DFT results

| Compound | Space group | Case | Theory | Remark | Result | experiment |
|---|---|---|---|---|---|---|
| CuMg2InS4 | I-42m | - | Kwant, on bands from HSE06 with spin-orbit coupling | - | J_peak (forward tunnelling) -0.12 log₁₀ of A/cm²; tunneling resistance-area product (RA) at zero bias -1.6 log₁₀ of Ω cm²; tunnelling current at a reverse bias of 0.3 V 2.4 log₁₀ of A/cm² | - |
| ordered CaHg0.5Zn0.5Se2 | I-42m | - | r2SCAN+rVV10 | - | density 4.59 g/cm^3; formation energy with respect to competing phases 238 meV atom⁻¹; cohesive energy (E_coh) 3.41 eV atom⁻¹ | - |
| ordered InAs0.5P0.5 | P-4m2 | - | HSE06, of the electrons alone, at long wavelengths | - | birefringence δ 0.006; refraction index 3.219 | - |
| BeTe | F-43m | - | PBEsol-1/2 | - | PBEsol-1/2 lowest direct band gap minus fundamental band gap 1.33 eV | - |
| Na4Au3Al | I4/mcm | - | r2SCAN | - | bulk modulus K 33 GPa | - |
| ZnInAsTe | I2_12_12_1 | temperature: 300 | r2SCAN | - | max. principal κL (300 K, BTE, r2SCAN) 7.94 W/(m K); average lattice thermal conductivity κL at 300 K without isotope scattering (Boltzmann transport equation, r2SCAN) 7.50 W/(m K); proportion of heat-carrying phonon scattering due to four-phonon interactions in an r2SCAN BTE calculation at 300 K 12.1 %; cutoff MFP giving half of the total lattice thermal conductivity at 300 K by the BTE with the r2SCAN meta-GGA 133.3 nm; lattice contribution to the thermal conductivity along a at 300 K (Boltzmann transport, r2SCAN functional) 7.91 W/(m K); r2SCAN lattice thermal conductivity κL in the b direction at 300 K from the phonon Boltzmann equation 7.94 W/(m K) | - |
| Li3As | P6_3/mmc | - | HSE06+D3 | - | average volume per atom 14.3 Å3/atom | volume = 16.27 Å³/atom (diffraction) |
| In2Ga4O9 | P-3c1 | - | r2SCAN | - | bulk modulus K 211 GPa | - |
| GdSbTe3 | R3m | - | r2SCAN | - | enthalpy of formation -0.86 eV atom⁻¹ | - |
| bunsenite (NiO) | - | - | r2SCAN+U with the gap of HSE06, with independent particles | - | imaginary part of the film's refractive index at 193 nm 1.54; film RI at 193 nm 1.40 | - |
| TaSe | R-3m | - | r2SCAN+rVV10 | - | average volume per atom 21.0 Å3/atom | - |
| Pm4HgS2 | R-3m | - | r2SCAN+rVV10 | 4f moments left out; the magnetic order is undecided | net spin moment 0.08 Bohr magnetons per atom | - |